DFT results

HSE06 run on ordered Sr0.5Ca0.5HfO3 (No. 31) finished: calculated minimum direct energy gap = 6.06 eV, bandgap calculated with spin–orbit coupling (SOC) = 5.96 eV
r²SCAN+rVV10 run on RuIr2O7 (No. 9) finished: maximum on-site magnetic moment = 0.80 μ_B, magnetization = 0.00 T, absolute value of the spin polarization at EF = 0.00 %, ferromagnetic stabilization energy relative to the lowest competing magnetic order = -49 meV per magnetic atom
RPBE run on LiZn2ScS4 (No. 156), compare: mixture finished: V_RPBE = 19.95 Å³ per atom, ΔEf (RPBE) = -1.219 eV atom⁻¹
r²SCAN+rVV10 run on Pb2ZrO5 (No. 19) finished: calculated density = 8.55 g cm⁻³, formation energy ΔEcp relative to the most competing phases = 55 meV per atom, E_coh per atom = 5.40 eV atom⁻¹
r²SCAN+rVV10 run on ScMoSbO6 (No. 33) finished: ΔEf = -2.4 eV atom⁻¹
r2SCAN run on MgAuAl2 (No. 63) finished: calculated density = 6.37 g cm⁻³, E_coh per atom = 3.48 eV atom⁻¹, DOS(EF) = 0.309 per eV per atom
r²SCAN+rVV10 run on Sr2Au2BiAs (Pmma) finished: shear modulus of elasticity = 32 GPa, elastic modulus = 80 GPa
r²SCAN+U run on V2MoO5 (No. 15) finished: calculated density = 5.41 g cm⁻³, formation energy ΔEcp relative to the most competing phases = 14 meV per atom, DOS(EF) = 0.08 per eV per atom
r²SCAN+rVV10 run on Hf2WO7 (No. 2) finished: volume = 12 Å³ per atom
r2SCAN run on W5Si (No. 123) finished: volume = 15 Å³ per atom
r²SCAN+rVV10 run on NiBTe3 (No. 139) finished: ΔEf = 0.2 eV atom⁻¹
r²SCAN+U run on NaMnMoO5 (Cm) (remark: the magnetic order is undecided) finished: maximum on-site magnetic moment = 3.29 μ_B, magnetization = 0.42 T
r2SCAN run on Sc2FeRh (No. 225) finished: volume = 17 Å³ per atom
r²SCAN+U run on ε-FeO(OH) (Pmn21) finished: volume = 8 Å³ per atom; vs measured: volume 8.19 Å³/atom (diffraction)
r²SCAN+U+rVV10 run on FeNb2O7 (No. 1) finished: magnetization M = 0.0 Bohr magnetons per atom
r2SCAN run on W3Ru3Cd (No. 8) finished: calculated density = 14.63 g cm⁻³, formation energy ΔEcp relative to the most competing phases = 66 meV per atom, E_coh per atom = 6.23 eV atom⁻¹, DOS(EF) = 0.65 per eV per atom
r2SCAN run on Fe6CoRh2(219) slab (No. 139) finished: vacuum work function = 4.2 eV
r²SCAN+U run on Ni3ZrO5 (No. 63) finished: calculated density = 6.50 g cm⁻³, formation energy ΔEcp relative to the most competing phases = 75 meV per atom
r²SCAN+rVV10 run on CoZn2Sn (No. 136) finished: magnetization M = 0.0 Bohr magnetons per atom
r2SCAN run on PrTh3 (No. 221) (remark: 4f moments left out) finished: magnetization M = 0.0 Bohr magnetons per atom
HSE06 with spin-orbit coupling run on Ba2Ag2PbBi2Mg2Te6 (R-3m) finished: calculated bandgap = 0.0 eV
r2SCAN run on V5B6 (No. 65) finished: ΔEf = -0.9 eV atom⁻¹
r²SCAN+U run on Ga3TiO6 (P21/m) finished: maximum on-site magnetic moment = 0.69 μ_B, magnetization = 0.00 T, ferromagnetic stabilization energy relative to the lowest competing magnetic order = -25 meV per magnetic atom
r²SCAN+U run on Y2Cr2O7 (No. 88) finished: maximum on-site magnetic moment = 1.76 μ_B, magnetization = 0.38 T, ferromagnetic stabilization energy relative to the lowest competing magnetic order = 17 meV per magnetic atom